Computed values

According to r²SCAN+D4, double perovskite strontium yttrium niobate has a formation energy of -3.44 eV per atom.
At the r2SCAN level, BGO (Bi<sub>4</sub>Ge<sub>3</sub>O<sub>12</sub>) (space group I-43d, no. 220) shows a formation energy of -1.59 eV per atom.
According to RPBE, ilmenite nickel titanium oxide has a highest phonon at Γ with LO-TO splitting of 678 cm⁻¹.
According to r²SCAN0, TbInO3 (space group P63cm) (on the r2SCAN structure) (remark: 4f levels left out) has a calculated least direct gap of 4.79 eV.
At the r²SCANh level, M-type hexaferrite PbFe<sub>12</sub>O<sub>19</sub> shows a volume of 10.7 Å³ per atom. Measurements on PbFe12O19 (P63/mmc) find a volume of 10.44 Å³/atom (diffraction).
At the LAK level, ferric oxychloride (FeOCl) (space group Pmmn, no. 59) (remark: in its own antiferromagnetic order) shows a magnetic moment of 0.00 μB per atom.
At the PBEsol with its own U and V level, rock-salt MnO (space group Fm-3m) (on the r2SCAN+U structure) shows a spin moment of Mn of 4.26 μB. In experiments on it, the ordered moment is 4.7 μB (rock-salt, for Mn).
At the G0W0@r²SCAN level, defect chalcopyrite HgIn2Te4 (space group I-4) (on the r2SCAN+rVV10 structure) shows a calculated least direct gap of 1.48 eV. In experiments on HgIn2Te4 (I-4), the band gap is 0.86 eV (defect chalcopyrite, 298 K, structure assignment uncertain).